DFT results

Cr2Co3Ni3S8 (#22) by r2SCAN (remark: doubtful) => formation energy from the elements -0.6 eV atom⁻¹
ZrPtSSe3 (Cm) by r2SCAN+rVV10 (remark: doubtful: it includes the strain energy of another functional's geometry) => formation energy from the elements -1.0 eV atom⁻¹
Zn2CdS2Se (#36) by r2SCAN => formation energy from the elements -0.9 eV atom⁻¹
ZnVO3 (Cmcm) by TM => formation energy from the elements -2.0 eV atom⁻¹
NiIn2 (#70) by r2SCAN => formation energy from the elements -0.2 eV atom⁻¹
ZnGa2Po4 (I-42m) by PET-MAD-S 1.6 (machine-learned potential) => formation energy from the elements -0.3 eV atom⁻¹
Cd2HfTiO6 (#146) by r2SCAN => formation energy from the elements -2.7 eV atom⁻¹
Fe5PtPdNi3 (#38) by PET-OMat-S (machine-learned potential) => formation energy from the elements -0.1 eV atom⁻¹
corundum-type Mg4Nb2O9 by HSE06 => formation energy from the elements -2.9 eV atom⁻¹; vs expt.: formation enthalpy -4424 kJ/mol (powder, DSC heat of reaction of MgO with Nb2O5)
VMo (Pm-3m) by LDA (remark: doubtful: it includes the strain energy of another functional's geometry) => formation energy from the elements -0.1 eV atom⁻¹
LaAg2Sn2 (P4/nmm) by LAK (remark: doubtful: it includes the strain energy of another functional's geometry) => formation energy from the elements -0.3 eV atom⁻¹
TaCo6Si6 (P6/mmm) by BEEF-vdW (remark: doubtful: it includes the strain energy of another functional's geometry) => formation energy from the elements -0.5 eV atom⁻¹
Sc2Ni6Si (P-3m1) by LDA (remark: doubtful: it includes the strain energy of another functional's geometry) => formation energy from the elements -0.6 eV atom⁻¹
Pd6Au5Ag (P2/m) by r2SCAN+SOC (remark: doubtful: it includes the strain energy of another functional's geometry) => formation energy from the elements -0.1 eV atom⁻¹
Ti3Pt3Ge2Si (#44) by MACE-MPA-0 (machine-learned potential) => formation energy from the elements -0.9 eV atom⁻¹
Zr4Cu3 (#139) by vdW-DF3-opt1 (remark: doubtful: it includes the strain energy of another functional's geometry) => formation energy from the elements -0.1 eV atom⁻¹
Ta2W5 (#166) by r2SCAN => formation energy from the elements -0.1 eV atom⁻¹
AuSnSb2 (Cmmm) by vdW-DF3-opt2 (remark: doubtful: it includes the strain energy of another functional's geometry) => formation energy from the elements 0.0 eV atom⁻¹
ZrMo2B4 (Immm) by SevenNet-0 (machine-learned potential) => formation energy from the elements -0.8 eV atom⁻¹
NbCoP (P-62m) by HSE06 (remark: doubtful: it includes the strain energy of another functional's geometry) => formation energy from the elements -0.7 eV atom⁻¹
Mg6NiO8 (Fm-3m) by SCAN => formation energy from the elements -2.7 eV atom⁻¹
Pb2Sn2SSe3 (#99) by PET-OMat-S (machine-learned potential) => formation energy from the elements -0.5 eV atom⁻¹
MgScIr4Ga2 (#123) by HSE06 => formation energy from the elements -0.8 eV atom⁻¹
CdI2 (#164) by rVV10 => formation energy from the elements -0.9 eV atom⁻¹; vs expt.: CdI2 (phase not stated): formation enthalpy -48.4 kcal/mol (298 K)